With r2SCAN, we obtain for HfTi3CrC5 (space group R3m, No. 160) ((0001) in-plane biaxial strain of -2.25%) a volume of 9.9 Å³/atom.

With SevenNet-l3i5 (machine-learned potential), we obtain for HfCrIr6 (space group P4/mmm, No. 123) a volume of 14.8 Å³/atom.

With PBEsol, we obtain for monoclinic Na2Co2TeO6 (remark: doubtful: the cells may differ in a second way, such as a distortion that only some of them made, so their differences needn't come from the stated change) a volume of 11.8 Å³/atom.

Calculations on TiPtNi2Si4 (space group Pm, No. 6) with WC yield a volume of 13.7 Å³/atom.

Calculations on BaRu2SiP (space group I4mm) (-2% uniaxial strain along [001]) with r2SCAN+SOC yield a volume of 19.9 Å³/atom.

With r2SCAN, we obtain for KLaAs (space group Imm2, No. 44) (at p = 6 GPa) a volume of 27.6 Å³/atom.

Calculations on ordered cubic perovskite PIN with PBEsol yield a volume of 13.7 Å³/atom.

With r2SCAN+D3(BJ), we obtain for 6R-tantalum(IV) selenide (space group R3m, No. 160) ((0001) in-plane biaxial strain of +1%) a volume of 22.2 Å³/atom. When unstrained TaSe2 (P63/mmc) is measured, the volume is 21.75 Å³/atom (diffraction).

Calculations on CuIn6Sb2 (space group P-6, No. 174) with PBEsol yield a volume of 24.8 Å³/atom.

With PET-OMat-S (machine-learned potential), we obtain for Si2GeSn (space group P2/m, No. 10) a volume of 24.7 Å³/atom.

With HISS, we obtain for TiTa2W8 (space group C2/m, No. 12) a volume of 16.0 Å³/atom.

Calculations on fluorite-type PtSn2 ((111) in-plane biaxial strain of +1.5%) with PBEsol yield a volume of 22.7 Å³/atom. When unstrained PtSn2 (Fm-3m) is measured, the volume is 22.19 Å³/atom (diffraction).